[DFT (r2SCAN)] Mo2Fe2SiAs (Pmc2_1): rigidity modulus = 68 GPa, E-modulus = 180 GPa
[DFT (r2SCAN)] L10 iron palladium: rigidity modulus = 73 GPa, E-modulus = 193 GPa
[DFT (r2SCAN)] Pd3AgSe (Pa-3): rigidity modulus = 23 GPa, E-modulus = 65 GPa
[r2SCAN+rVV10] ZrSeS (P21/m): rigidity modulus = 24 GPa, E-modulus = 58 GPa
[DFT (r2SCAN)] CoNi6Ga (R-3m): rigidity modulus = 94 GPa, E-modulus = 247 GPa
[r2SCAN+U] BaGe2VO6 (C2/c): rigidity modulus = 49 GPa, E-modulus = 127 GPa
[DFT (r2SCAN)] magnesium germanium arsenide (I-42d): rigidity modulus = 29 GPa, E-modulus = 76 GPa
[DFT (r2SCAN)] Ca4Nd4Cu3Al2O16 (I4/mmm): rigidity modulus = 78 GPa, E-modulus = 198 GPa
[r2SCAN+rVV10] ZnSn3Sb2 (Pmma): rigidity modulus = 25 GPa, E-modulus = 64 GPa
[DFT (r2SCAN)] Co3NiAlSi3 (P21): rigidity modulus = 123 GPa, E-modulus = 310 GPa
[r2SCAN+U] NaCu2ScF8 (P4/mcc): rigidity modulus = 45 GPa, E-modulus = 114 GPa
[DFT (r2SCAN)] Th2HfTaSb2 (Immm): rigidity modulus = 42.8 GPa, E-modulus = 114 GPa
[DFT (r2SCAN)] BiRhO3 (Pnma): rigidity modulus = 68 GPa, E-modulus = 182 GPa
[r2SCAN+U] CoFe3Sc3SnO12 (P63mc): rigidity modulus = 67 GPa, E-modulus = 179 GPa
[DFT (r2SCAN)] W2ReBe4B4 (I4/mmm): rigidity modulus = 155 GPa, E-modulus = 387 GPa
[DFT (r2SCAN)] Fe3Ga3Ge4 (Im-3m): rigidity modulus = 60 GPa, E-modulus = 149 GPa
[DFT (r2SCAN)] ZrTi2N3 (Immm): rigidity modulus = 172 GPa, E-modulus = 427 GPa
[DFT (r2SCAN)] Sr2CoRh2 (P-3m1): rigidity modulus = 18 GPa, E-modulus = 46 GPa
[r2SCAN+rVV10] Ba2Sr2BiSbTe (Pmc21): rigidity modulus = 13 GPa, E-modulus = 35 GPa
[r2SCAN+rVV10] CdGaTe2I (Cm): rigidity modulus = 13 GPa, E-modulus = 32 GPa
[DFT (r2SCAN)] Cu12GeV4S16 (R3m): rigidity modulus = 22 GPa, E-modulus = 57 GPa
[DFT (r2SCAN)] Ca2Al5F19 (P2_1/m): rigidity modulus = 57 GPa, E-modulus = 130 GPa
[r2SCAN+rVV10] BaY2S4 (P-4m2): rigidity modulus = 42 GPa, E-modulus = 107 GPa
[DFT (r2SCAN)] Cd3IrO6 (R-3): rigidity modulus = 36 GPa, E-modulus = 99 GPa
[r2SCAN+rVV10] LiFeSe2 (P3m1): rigidity modulus = 9 GPa, E-modulus = 26 GPa
[DFT (r2SCAN)] 3C-silicon carbide: rigidity modulus = 203 GPa, E-modulus = 469 GPa [experiment: shear modulus 192 GPa (zinc blende (3C, beta), quoted earlier experiment), Young's modulus 448 GPa]
[DFT (r2SCAN)] Mn4GeSe2 (I4/mmm): rigidity modulus = 17 GPa, E-modulus = 40 GPa
[DFT (r2SCAN)] CrBe3 (Pm-3m): rigidity modulus = 146 GPa, E-modulus = 339 GPa
[DFT (r2SCAN)] aluminium phosphate (P-1): rigidity modulus = 34 GPa, E-modulus = 76 GPa [experiment: AlPO4 (berlinite, P3121): shear modulus 33 GPa (298 K, isotropic average, constant electric field)]
[DFT (r2SCAN)] MgNiFeRuO6 (R3): rigidity modulus = 80 GPa, E-modulus = 210 GPa
[DFT (r2SCAN)] Ca2PdWO6 (P2_1/c): rigidity modulus = 64 GPa, E-modulus = 167 GPa
[DFT (r2SCAN)] SrSb2B2O7 (R32): rigidity modulus = 35 GPa, E-modulus = 93 GPa